In experiments on Cu2CdSnSe4 (I-42m), the band gap is 0.96 eV. Within BEEF-vdW, stannite copper cadmium tin selenide (I-42m) is found to have a calculated band gap of 0.00 eV.
ZrSPo (Pnma) was studied in HISS, where its calculated band gap equals 0.00 eV.
Within r²SCAN, Ga2Al3P5 (Cm) (+1.5% uniaxial strain along [100], other dimensions held) is found to have a calculated band gap of 1.87 eV.
Within r²SCAN, ordered TiIn₀.₈Ga₀.₂ (P4/mmm) (-3% [110] uniaxial strain) is found to have a calculated band gap of 0.00 eV.
W₃Si₂ (P4/mbm) ((001) in-plane biaxial strain of -1%) was studied in HISS+SOC, where its calculated band gap equals 0.00 eV.
Within GW (G₀W₀@HSE06), Ti₃Pt₄Bi₄ (I-42m) ((100) in-plane biaxial strain of +1%) is found to have a calculated band gap of 0.67 eV.
Cu₈Sn (I4/mmm) was studied in MS1, where its calculated band gap equals 0.00 eV.
Within r²SCAN, Mn₂Ag₂AsS₆ (C2/m) (spins antiparallel between neighbouring (001) planes) is found to have a calculated band gap of 0.00 eV.
Experiment gives Cs2AgBiCl6 (Fm-3m) a band gap of 2.77 eV (double perovskite). Within evGW@r2SCAN, caesium silver bismuth chloride double perovskite (Fm-3m) is found to have a calculated band gap of 4.06 eV.
Within PBEsol, LiCd₂InSe₄ (I-42m) ((001) in-plane biaxial strain of +3%, no out-of-plane cell relaxation) is found to have a calculated band gap of 0.96 eV.
LiCoF₄ (Cmmm) was studied in HSE06 (remark: not the ground state), where its calculated band gap equals 3.88 eV.
Within HSE06, Pt₂GeSi₂ (P6₃/mmc) (with the lattice vectors of Pt₂SnSi₂) is found to have a calculated band gap of 0.00 eV.
Within LDA, ZrIn₆ (Fm-3m) is found to have a calculated band gap of 0.00 eV.
Within LDA (VWN), Sc₅OsPd₄ (P4/mmm) is found to have a calculated band gap of 0.00 eV.
Hf3ZrSe3Te5 (P3m1) was studied in N12-SX, where its calculated band gap equals 0.00 eV.
Within vdW-DF3-opt2, Si₈H₁₉AlCl₂N₂ (P2₁) is found to have a calculated band gap of 3.24 eV.